Simulation summary

Li2TeS3 [P21/c], (001) surface, 11.5 Å film by sX-LDA -> calculated band gap 1.37 eV [measured: bulk Li2TeS3 (P21/c): optical gap = 1.95 eV (at an unstated temperature, from the optical absorption spectrum)]
Au2Y5Sb [I4/mcm, tetragonal], gold-site indium, 1-in-8 replacement by BEEF-vdW -> density of electronic states g(E) within roughly 0.4 eV on either side of the Fermi level 0.928 states/eV per atom
Nb5Au [Cmmm] by DFT (PBEsol) -> cell volume per atom 17.3 Å^3/atom
Cu2AuGeTe4 [I-42m, tetragonal], neutral copper vacancy defect, 32-atom simulation cell by DFT (PBEsol) -> density of electronic states g(E) within roughly 0.4 eV on either side of the Fermi level 0.483 states/eV per atom
Ag4SiSe4 [Cm, monoclinic], (010) slab, slab thickness = 17.6 Å by DFT (PBEsol) -> γ_surf 0.22 J/m2
Ag2MnCr2S6 [C2/m], (010) surface, 15.4 Å film by TASK -> total magnetic moment per atom 0.82 μB/atom
ordered InP0.25As0.5Sb0.25 [I-4, tetragonal], neutral interstitial arsenic, pure-element reservoirs, 32-atom supercell by r2SCAN+D4 (remark: doubtful: it includes the strain energy of another functional's geometry) -> formation energy E_f 2.54 eV
K3Mn2O8 [R-3m] by AM05 -> density of electronic states g(E) within roughly 0.4 eV on either side of the Fermi level 0.497 states/eV per atom, degree of spin polarisation around E_F 48.20 %, highest spin magnetic moment among all atomic sites 0.390 μB
AlGa2Ni4Y [R-3m, rhombohedral], (10-10) slab, slab thickness = 4.6 Å by HSE06 hybrid DFT -> density of electronic states g(E) within roughly 0.2 eV on either side of the Fermi level 0.489 states/eV per atom
Nb2TiMgO8 [C2, monoclinic], neutral oxygen vacancy defect (site 4 of 4), pure-element reservoirs, 24-atom supercell by r2SCAN meta-GGA -> formation energy E_f 5.32 eV
Mo2ULi2O10 [P-1, triclinic], neutral oxygen vacancy defect (site 2 of 5), pure-element reservoirs, 30-atom supercell by MS0 (remark: doubtful: it includes the strain energy of another functional's geometry) -> formation energy E_f 5.02 eV
Ir2RuWO8 [Cmm2, orthorhombic], neutral iridium vacancy defect (site 2 of 2), 24-atom simulation cell by r2SCAN meta-GGA -> density of electronic states g(E) within roughly 0.4 eV on either side of the Fermi level 0.427 states/eV per atom
WVSi4 [P4/mmm, tetragonal], (101) slab, slab thickness = 8.8 Å by r2SCAN meta-GGA -> mean nearest-neighbour (NN) spacing 2.516 angstrom, film thickness (nucleus to nucleus) 7.598 angstrom, shortest interatomic contact 2.472 angstrom
FeMn5 [P-6m2, hexagonal] by PET-OMat-S (machine-learned potential) -> polycrystalline transverse sound velocity 3.614 km/s, Debye temperature Θ_D from the average sound velocity 537.0 K
caesium sodium bismuth chloride [Fm-3m, cubic], chlorine-site sulfur, 1-in-18 replacement by r2SCAN meta-GGA -> unit cell dimension a 10.89 angstrom, ⟨d_NN⟩ (dopant site, 2-fold coordination) 2.757 angstrom, volumetric strain based on volume per atom 0.449 %
NbTa2P [Cmcm, orthorhombic], (010) slab, slab thickness = 4.8 Å by r2SCAN meta-GGA -> workfunction 4.31 eV
K2NiF4-type dipotassium tetrafluorozincate, neutral oxygen in an interstitial position, 35-atom simulation cell by r2SCAN meta-GGA -> calculated largest energy gap near the Fermi level 3.935 eV, calculated highest occupied to lowest unoccupied eigenvalue gap 3.935 eV
modified spinel zinc orthosilicate, silicon-site manganese, 1-in-4 replacement by r2SCAN meta-GGA -> substitution energy 4.08 eV
ordered GaAs0.875Sb0.125 [P3m1, trigonal], gallium-site aluminum (site 8 of 8), 12.5% Al-doped by r2SCAN meta-GGA -> unit cell dimension a 4.037 angstrom, unit cell dimension c 26.65 angstrom, ⟨d_NN⟩ (dopant site, 4-fold coordination) 2.515 angstrom, volumetric strain based on volume per atom 0.104 %
VNb3N5 [Cm, monoclinic] by PET-MAD-S 1.6 (machine-learned potential) -> E_f -1.21 eV/atom
In3NiRh2 [P-3m1, trigonal], (10-10) slab, slab thickness = 7.8 Å by HSE06 hybrid DFT -> density of electronic states g(E) within roughly 0.2 eV on either side of the Fermi level 0.325 states/eV per atom
Zn2Ca2Sr [P4/mbm, tetragonal], zinc-site cadmium, 1-in-12 replacement by AM05 (remark: doubtful: it includes the strain energy of another functional's geometry) -> substitution energy -0.38 eV
AgIrLa2 [R-3m, rhombohedral] by DFT (PBEsol) -> E_f -0.42 eV/atom
Au2InSb [P4/mmm, tetragonal] by DFT (PBEsol) -> density of electronic states g(E) within roughly 0.2 eV on either side of the Fermi level 0.394 states/eV per atom, average Fermi velocity 10.64 10⁵ m/s